DFT (PBEsol) predicts that In2ZnAu2Se4S [Cm, no. 8] has an energy of formation of -0.34 eV/atom. MS0 predicts that Ga2SrTe4 [Cccm, no. 66] has a volume of 33.7 Å³/atom. When it is measured, the volume is 32.54 Å³/atom (diffraction). r2SCAN0 predicts that ordered InP0.2As0.6Sb0.2 [Imm2, no. 44] has a calculated band gap of 1.02 eV. DFT (PBEsol) gives ordered Hg0.2Zn0.8Te [R3m, no. 160] ([1-100] axis strained uniaxially by +1.5%) a lowest optical phonon at the zone centre (negative if imaginary) of 20.71 cm⁻¹. r2SCAN meta-GGA predicts that TlLiNa2Cl6 [Fm-3m, no. 225] (remark: without LO-TO splitting) has a top optical phonon of 301 cm-1. DFT (PBEsol) predicts that Rb4SSe [P4/mmm] has an energy of formation of -1.05 eV/atom. DFT (PBEsol) predicts that La3SeS2 [P-3m1, no. 164] has a phonon-limited resistivity at 300 K of 19.2 μΩ cm. PET-OMAD-S (machine-learned potential) predicts that Ba2BiSbO6 [R-3] (-1% biaxial strain in the (0001) plane) has an energy relative to the unstrained cell of 2.022 meV/atom and a mean in-plane stress, positive in tension of -2.055 GPa. DFT (PBEsol) gives ReFe3TiSc [R3m, no. 160] (remark: not the ground state) a volume of 13.5 Å³/atom. r2SCAN+SOC gives Pb2Ru [I4/mcm, no. 140] (P = 6 GPa) a density of states within about 0.2 eV of the Fermi level of 0.765 states/eV per atom. DFT (PBEsol) gives BiSbF6 [Amm2, no. 38] (remark: doubtful) a hole mass (harmonic mean over directions) of 2.343 m_e. r2SCAN meta-GGA gives Sr2Ba2AsSbBr2 [P2/m, no. 10] a volume of 38.5 Å³/atom. MACE-MPA-0 (machine-learned potential) predicts that GaAuO2 [P63/mmc, no. 194] (remark: without LO-TO splitting) has a top optical phonon of 582 cm-1. DFT-LDA predicts that MgBa4Se5 [R-3m, no. 166] has a volume of 31.2 Å³/atom. vdW-DF3-opt1 predicts that Zn4Pt4AgCuLa2 [P2/m, no. 10] has a density of states within about 0.4 eV of the Fermi level of 0.435 states/eV per atom and an energy of mixing from LaAgPt2Zn2 and LaCuPt2Zn2 in the Cccm structure of 0.339 meV/atom. MACE-MPA-0 (machine-learned potential) predicts that BiSb5WO12 [P1] has a shear modulus (Hill average) of 12.53 GPa, a Young's modulus (Hill average) of 30.82 GPa, a highest zone-centre vibration of the computed cell of 806.5 cm⁻¹, an energy of mixing from Bi6WO12 and Sb6WO12 in the R-3 structure of 2.452 meV/atom, a Poisson's ratio (Hill average) of 0.229 and a longitudinal speed of sound in a polycrystal of 2.421 km/s. r2SCAN meta-GGA gives Al3Cu3NbTi [P4mm, no. 99] a phonon-limited resistivity at 300 K of 66.0 μΩ cm. r2SCAN meta-GGA gives PtAg2SrGe [I4mm, no. 107] an energy of formation of -0.41 eV/atom. TPSS predicts that AlCoIrTi [F-43m, no. 216] (lattice fixed to that of HfIrCoAl) has a density of states within about 0.2 eV of the Fermi level of 0.338 states/eV per atom, a mean Fermi velocity of 3.769 10⁵ m/s, a spin polarisation near the Fermi level of 99.24 % and a largest spin moment on one atom of 1.141 μB. DFT-LDA predicts that AlAuZr [F-43m, no. 216] has an energy of formation of -0.65 eV/atom. LDA+SOC gives LaCr2SiGeC [P4mm] a density of states within about 0.4 eV of the Fermi level of 0.868 states/eV per atom, a largest spin moment on one atom of 0.608 μB and a largest orbital moment on one atom, in size of 0.002 μB. r2SCAN meta-GGA gives MoInO4F [C2/m, no. 12] (P = 6 GPa) a calculated smallest direct gap of 4.213 eV. r2SCAN meta-GGA gives ZnCu2SiS2Se2 [Fmm2, no. 42] (biaxially strained by -3% in the (001) plane) a volume of 18.9 Å³/atom. DFT-LDA gives NbYN2 [R-3m, no. 166] a resistivity times mean free path, ρλ (in the basal plane) of 8.949 10⁻¹⁶ Ω m² and a resistivity times mean free path, ρλ (along c) of 16.13 10⁻¹⁶ Ω m².